{"formula": "CoPt2Ni", "sg": "Pmmm", "xc": "optB88-vdW", "ΔE_f [eV per atom]": -0.09}
{"formula": "rhombohedral SbBN2", "sg": "R3m, #160", "case": "-2.4% biaxial strain in the (0001) plane", "xc": "LDA", "V/N [Å³/atom]": 10.1}
{"formula": "Fe2CrO4", "sg": "Imma", "xc": "PBEsol", "magnetization M [μ_B/atom]": 0.32, "lab value": "Fe2CrO4 (spinel, Fd-3m): saturation moment per atom 0.343 μB"}
{"formula": "orthorhombic MgSiO3", "sg": "Ibam, #72", "xc": "revPBE", "directionally averaged hole effective mass (harmonic mean) [m_e]": 2.289}
{"formula": "rhombohedral ordered Cd0.5Zn0.5Te", "sg": "R3m, #160", "xc": "GLLB-SC", "directionally averaged hole effective mass (harmonic mean) [m_e]": 0.209}
{"formula": "Cu3Au-type MnPt3", "case": "spins ferromagnetic", "xc": "r2SCAN+rVV10", "V/N [Å³/atom]": 14.8, "lab value": "MnPt3 (Pm-3m): volume 14.83 Å³/atom (diffraction)"}
{"formula": "antifluorite ReK2Br6", "case": "+2.4% biaxial strain in the (001) plane", "xc": "HSE06@PBE", "remark": "not the ground state", "magnetization M [μ_B/atom]": 0.33}
{"formula": "monoclinic CuMg2GeO4", "sg": "Cm, #8", "xc": "rev-vdW-DF2", "minimum first-shell coordination distance d_min of Mg [Å]": 2.014, "longest Mg bond length in the first coordination shell [Å]": 2.156}
{"formula": "Pb3Cd2Se5", "sg": "C2/m", "case": "+1% biaxial strain in the (001) plane", "xc": "PBEsol", "calculated lowest direct band-gap energy E_dir [eV]": 1.015}
{"formula": "monoclinic ordered Sc0.5Al0.5N", "sg": "C2/m, #12", "case": "+1.6% biaxial strain in the (010) plane, other dimensions held", "xc": "PBE", "m_e* [m_e]": 0.37}
{"formula": "tetragonal magnesium titanium manganese oxide (Mg2TiMnO6)", "sg": "P4/mmm, #123", "xc": "LDA", "remark": "not the ground state", "magnetization M [μ_B/atom]": 0.30}
{"formula": "tetragonal ruthenium tungsten oxide (RuWO5)", "sg": "P4/mmm, #123", "xc": "HSE06", "largest local magnetic moment (spin contribution) [Bohr magnetons]": 0.577}
{"formula": "orthorhombic intermetallic Ir3Cu5", "sg": "Cmm2, #35", "xc": "PBEsol", "DOS within ~0.2 eV of E_F [states/eV per atom]": 0.701}
{"formula": "rhombohedral silver copper oxide (AgCu3O2)", "sg": "R-3m, #166", "xc": "r2SCAN+rVV10", "remark": "without LO-TO splitting", "ω_max(Γ) [cm^-1]": 643}
{"formula": "Mo2S3Te", "sg": "P-6m2", "case": "P3m1 order with 15% unlike pairs", "xc": "LDA", "remark": "doubtful: it includes the strain energy of another functional's geometry", "ΔE relative to the P3m1 ordered structure (20% unlike pairs) [meV/atom]": 7.505}
{"formula": "orthorhombic nickel zinc oxide (Ni4ZnO5)", "sg": "Immm, #71", "case": "+3% biaxial strain in the (001) plane", "xc": "PBE", "longest Ni bond length in the first coordination shell [Å]": 2.183, "(001) out-of-plane strain [%]": -2.978}
{"formula": "rhombohedral ordered Si1.5Ge1.5N4", "sg": "R3, #146", "case": "+4.5% uniaxial strain along [0001]", "xc": "PBE+D3(BJ)", "strain-induced change in total energy [meV/atom]": 25.11, "uniaxial normal stress (compression negative) [GPa]": 16.49}
{"formula": "tetragonal AlGa2PAs2", "sg": "I-4m2, #119", "case": "+3% biaxial strain in the (001) plane", "xc": "optB88-vdW", "strain-induced change in total energy [meV/atom]": 13.65, "direction-averaged in-plane stress σ_ip (positive for tension) [GPa]": 3.043}
{"formula": "CoNi3Sn4", "sg": "R3", "xc": "PBEsol", "lattice constant a [Å]": 7.062, "c [Å]": 8.666, "ρ [g/cm³]": 9.448, "mean nearest-neighbor separation [Å]": 2.614}
{"formula": "Pd", "xc": "r2SCAN", "elastic stiffness constant C44 [GPa]": 63.53, "ν_VRH": 0.397, "v_L (polycrystal) [km/s]": 4.526, "polycrystalline shear wave velocity [km/s]": 1.874, "Θ_D (elastic) [K]": 256.2, "lab value": "C44 70.8 GPa (fcc, single crystal), Poisson's ratio 0.39 (296 K, annealed), longitudinal speed of sound 4.54 km/s (fcc, 293 K), transverse speed of sound 1.9 km/s (fcc), Debye temperature 275 K (from elastic constants, elastic constants extrapolated to 0 K)"}
{"formula": "monoclinic yttrium scandium gallium nitride (Y6ScGaN8)", "sg": "C2/m, #12", "xc": "PET-OMat-S (machine-learned potential)", "B_0 [GPa]": 157}
{"formula": "trigonal In4Te2SeS", "sg": "P3m1, #156", "case": "-3% biaxial strain in the (0001) plane", "xc": "HSE06@PBE", "calculated bandgap [eV]": 0.78}
{"formula": "Zr2TiGeO8", "sg": "Cm", "case": "+3% biaxial strain in the (100) plane", "xc": "PBEsol", "strain-induced change in total energy [meV/atom]": 13.83, "direction-averaged in-plane stress σ_ip (positive for tension) [GPa]": 5.487}
{"formula": "Sc6InN7", "sg": "R-3m", "xc": "PET-OMat-S (machine-learned potential)", "V/N [Å³/atom]": 11.7}
{"formula": "tetragonal intermetallic Fe6PtNi", "sg": "P4/mmm, #123", "case": "+1.5% uniaxial strain along [110]", "xc": "PBEsol", "remark": "doubtful", "c [Å]": 6.036}
{"formula": "cubic intermetallic CuAl", "sg": "Pm-3m, #221", "xc": "PBE", "DOS within ~0.2 eV of E_F [states/eV per atom]": 0.347, "mean Fermi velocity ⟨v_F⟩ [10⁵ m/s]": 9.033}
{"formula": "hexagonal ordered Hf0.5Zr0.5", "sg": "P-6m2, #187", "xc": "revPBE", "V/N [Å³/atom]": 23.4}
{"formula": "trigonal TiSiC2", "sg": "P3m1, #156", "xc": "r2SCAN", "remark": "doubtful", "m_e* [m_e]": 0.93}
{"formula": "cubic erbium antimonide (ErSb)", "sg": "Fm-3m, #225", "case": "on the lattice of ErAs", "xc": "TPSS", "magnetization M [μ_B/atom]": 1.43}
{"formula": "trigonal In2GaSb2As", "sg": "P3m1, #156", "xc": "PBE", "ΔE_f [eV per atom]": -0.11}
{"formula": "trigonal lithium silver hydride (LiAg2H6)", "sg": "P321, #150", "xc": "SevenNet-0 (machine-learned potential)", "remark": "doubtful: it relaxed to a cell whose proportions differ from the given one's by over 8%", "lowest zone-centre optic mode frequency (negative when imaginary) [cm^-1]": -592.3}
{"formula": "ThCr2Si2-type Co2BaAs2", "case": "spins ferromagnetic", "xc": "LDA", "DOS within ~0.4 eV of E_F [states/eV per atom]": 0.840, "spin polarization near the Fermi level [%]": 12.46, "largest local magnetic moment (spin contribution) [Bohr magnetons]": 0.440}